r2SCANh gives Mg2Cd5S5Se2 in Cm a calculated minimum direct band gap of 2.275 eV and a median ħω of optical transitions of 6.856 eV.
DFT-r2SCAN gives Ta5Nb4 in I4/mmm a cell length a of 9.913 angstrom, a cell parameter along the c axis of 3.305 angstrom, a crystal density of 13.05 g/cm^3, a mean NN distance of 2.848 angstrom, a min. Nb–1NN distance of 2.830 angstrom and a first-shell Nb bond distance (max.) of 2.878 angstrom.
SCAN+rVV10 predicts that ZnGa2S2TeSe in P1, #1 (uniaxially strained by +1.6% along [001]) has a median ħω of optical transitions of 5.370 eV.
DFT-PBEsol predicts that Zr3TaMn8 in R3m, #160 (NSP calculation) has a cell volume per atom of 13.5 Å³/atom.
DFT-r2SCAN gives WMoIr2Ni4 in Amm2 a min. optical phonon freq. at Γ (imag. as negative) of 105.3 1/cm.
PET-MAD-S 1.6+D3(BJ) (machine-learned potential) predicts that C14H12F12I2N2 in P-1 (at 6 GPa) has a cell volume per atom of 9.2 Å³/atom. Measurements on C14H12F12I2N2 (P-1) at ambient pressure find a volume of 12.08 Å³/atom (90 K, diffraction).
PET-OMAD-S (machine-learned potential) gives Nb3MoAs6 in Cm, #8 (at a pressure of 9 GPa) a cell volume per atom of 16.8 Å³/atom.
AM05 predicts that dimagnesium silicate in P-3m1, #164 (uniaxially strained by -0.75% along [1-100]) has a calculated VBM–CBM gap of 4.86 eV. In the lab, unstrained Mg2SiO4 (forsterite, Pnma) shows a band gap of 8.7 eV (300 K, normal-incidence specular reflectance).
PET-MAD-S 1.6 (machine-learned potential) predicts that BaAgNiAl5 in C2/m (-1.5% uniaxial strain along [010]) has a strain energy of 1.657 meV per atom and an applied uniaxial stress (σ > 0 for tension) of -1.759 GPa.
PET-OMat-S (machine-learned potential) gives Cr4AgHgSe8 in F-43m a ΔHf of -0.45 eV atom⁻¹.
TPSS predicts that SiTe2 in P21/c has an orientationally averaged effective hole mass (harmonic average) of 0.423 m₀.
DFT-r2SCAN predicts that LaAu2Cd2 in I4/mmm, #139 (lattice parameters set to LaAu2Zn2 values) has a calculated VBM–CBM gap of 0.00 eV.
PET-MAD-S 1.6 (machine-learned potential) predicts that In3BP4 in Imm2, #44 has a cell volume per atom of 22.8 Å³/atom.
HSE03 gives KVN2 in Fd-3m, #227 a calculated minimum direct band gap of 1.126 eV.
SevenNet-l3i5 (machine-learned potential) gives NbW6Mo in P4/mmm, #123 a C44 of 75.41 GPa, a Voigt-Reuss-Hill Poisson ratio ν_VRH of 0.373, a polycrystalline P-wave velocity of 4.773 km s⁻¹, a vt (polycrystal) of 2.146 km s⁻¹ and a Debye temperature derived from elastic moduli of 283.5 K.
MACE-MPA-0 (machine-learned potential) predicts that A15 Mo3Pt in Pm-3n, #223 has a cell volume per atom of 15.7 Å³/atom. Measurements on Mo3Pt (Pm-3n) find a volume of 15.50 Å³/atom (diffraction).
RPA@r2SCAN predicts that WAlO4 in P-42_1m, #113 has a ΔE vs. Cmmm order of 87.67 meV per atom.
rVV10 gives C13H10N4Te5 in C2, #5 (remark: doubtful) an effective mass of electrons of 3.55 m₀.
DFT-PBEsol gives KBa2O6Cl in R-3m, #166 a Hill-averaged shear modulus GH of 43.74 GPa, a polycrystalline Young's modulus (Hill) of 113.4 GPa, a median ħω of optical transitions of 9.142 eV, a Voigt-Reuss-Hill Poisson ratio ν_VRH of 0.297 and a polycrystalline P-wave velocity of 5.318 km s⁻¹.
GAM predicts that GaSc3N4 in Imm2 has a cell volume per atom of 13.3 Å³/atom.
DFT-PBEsol predicts that Ti2MnRh2PdGa2 in P-4m2, #115 has a min. optical phonon freq. at Γ (imag. as negative) of 134.4 1/cm.
DFT-HSE06 gives KScSSe in R3m, #160 a C33 of 86.50 GPa, a C44 of 29.07 GPa, a Voigt-Reuss-Hill Poisson ratio ν_VRH of 0.236, a polycrystalline P-wave velocity of 5.202 km s⁻¹, a vt (polycrystal) of 3.058 km s⁻¹ and a Debye temperature derived from elastic moduli of 347.1 K.
PET-OMat-S (machine-learned potential) predicts that WTaMoCo5 in Cm has a cell volume per atom of 12.6 Å³/atom.
PBE0 gives Ba3In2O6 in I4/mmm (+1.5% uniaxial strain along [100]) a calculated VBM–CBM gap of 2.90 eV. When unstrained Ba3In2O6 (tetragonal, I4/mmm) is measured, the band gap is 2.8 eV (powder).
DFT-PBEsol gives Cu6Si in P4/mmm, #123 a C33 of 183.8 GPa, a C44 of 61.15 GPa, a Voigt-Reuss-Hill Poisson ratio ν_VRH of 0.409, a polycrystalline P-wave velocity of 4.872 km s⁻¹, a vt (polycrystal) of 1.914 km s⁻¹ and a Debye temperature derived from elastic moduli of 279.4 K.
DFT-r2SCAN predicts that Rb2CaSe2O8 in R-3m, #166 has a bulk modulus B of 46 GPa.
DFT-r2SCAN gives Ca3Al2P4 in C2/c, #15 a bulk modulus B of 63 GPa.
r2SCAN+SOC predicts that V7Zn in I4/mmm, #139 has a density of electronic states g(E) within roughly 0.2 eV on either side of the Fermi level of 1.316 states/eV per atom.
DFT-PBEsol gives Sr2Cu2O5 in Pbam, #55 (uniaxially strained by +1.2% along [100]) a cell volume per atom of 12.2 Å³/atom.
PET-OMat-S (machine-learned potential) predicts that SrCaNb2O6 in Pmn2_1, #31 has a cell volume per atom of 13.1 Å³/atom.
TASK gives NaHCl2 in Pnnm, #58 (uniaxially strained by +4.5% along [010], zero transverse strain) (remark: doubtful) an effective mass of electrons of 2.03 m₀.
SCAN gives Bi2RuTiO6 in C2/m, #12 (at a pressure of 16 GPa) a calculated VBM–CBM gap of 0.00 eV.